Computed values

With MACE-MPA-0 (machine-learned potential), we obtain for Ni5Ag3In4 in P3m1, no. 156 (uniaxial [11-20] strain of +1.5%) an average volume per atom of 16 Å^3/atom.
With rVV10, we obtain for C13H10N4O5 in C2, no. 5 (ε_biax = +1.5% in the (010) plane) an average volume per atom of 10 Å^3/atom. Experiment gives unstrained C13H10N4O5 (C2) a volume of 9.89 Å³/atom (120 K, diffraction).
With DFT-r2SCAN, we obtain for Sc4BiSe3 in Pmmm, no. 47 an average volume per atom of 22 Å^3/atom.
Calculations on tetragonal Mo5Si3 (uniaxial [110] strain of -0.75%) with DFT-r2SCAN yield an average volume per atom of 14 Å^3/atom. When unstrained Mo5Si3 (I4/mcm) is measured, the volume is 14.17 Å³/atom (diffraction).
With HISS, we obtain for W2MoCo3 in Pmm2, no. 25 (ε_biax = -1.2% in the (010) plane) an average volume per atom of 13 Å^3/atom.
With HISS, we obtain for Ti2CoNiSi2 in R3m an average volume per atom of 14 Å^3/atom.
Calculations on AgSnGaF6 in P3, no. 143 with r²SCAN+rVV10 yield an average volume per atom of 13 Å^3/atom.
Calculations on La2PbI2 in R-3m, no. 166 (ε_biax = +1% in the (001) plane) with PET-OMat-S+D3(BJ) (machine-learned potential) yield an average volume per atom of 40 Å^3/atom.